At the PBE level, AlInSbAs in R3m shows a lowest Γ-point phonon frequency excluding acoustic modes (imaginary reported as negative) of 45.85 1/cm.

In the lab, In0.25Ga0.75N (alloy, wurtzite, P63mc) shows a band gap of 2.71 eV (film, spectroscopic ellipsometry). At the LDA level, ordered In0.25Ga0.75N in Cm (+1% (100) biaxial strain, out-of-plane dimension fixed) shows a calculated minimum direct energy gap of 0.743 eV.

According to GW (G0W0 from PBE), Al6P5As in P3m1 (under biaxial strain of +2% in the (0001) plane) has a calculated electronic band gap of 2.08 eV.

At the PBE level, Ag2NaPS4 in P-421m (remark: doubtful) shows a directional harmonic mean hole mass ⟨1/m_h*⟩⁻¹ of 1.247 m₀.

According to vdW-DF-cx, Co6TiGe4Si2 in P-6m2 has a heat of formation of -0.42 eV per atom.

According to PET-OMat-S (machine-learned potential), BaCdSb2 in I4/mmm has a mean atomic volume of 32.9 Å^3/atom.

According to PBE, AuCuSn2 in R3 (+2% biaxial strain in the (0001) plane) has a mean atomic volume of 22.2 Å^3/atom.

According to PBE+D3(BJ), Cu4NH in P-43m has a mean atomic volume of 10.8 Å^3/atom.

At the PBEsol+D3(BJ) level, MgAg2Al in Fm-3m shows a near-Fermi-level density of states (DOS, window half-width ≈ 0.2 eV) of 0.199 states/eV per atom and an average Fermi velocity of 13.26 10⁵ m/s.

According to PBEsol, InScN2 in P3m1 has a directional harmonic mean hole mass ⟨1/m_h*⟩⁻¹ of 0.517 m₀, a Voigt–Reuss–Hill shear modulus of 41.54 GPa, a Hill Young's modulus E_H of 112.4 GPa, a stiffness matrix element C11 of 225.4 GPa and a stiffness matrix element C12 of 130.0 GPa.

Experimentally, unstrained MnAu (phase not stated) has a band gap of 0 eV (metallic, no gap). According to AM05, MnAu intermetallic in Pm-3m (with the lattice vectors of MnZn) has a calculated electronic band gap of 0.00 eV.

According to PBEsol, SrMnPb2 in P4/nmm has a ρ of 8.216 g/cm^3, an average nearest-neighbor distance ⟨d_NN⟩ of 3.017 Å, a lattice parameter a of 4.516 Å, a c of 11.04 Å and a Pb-site bond distance averaged over the first neighbor shell of 3.192 Å.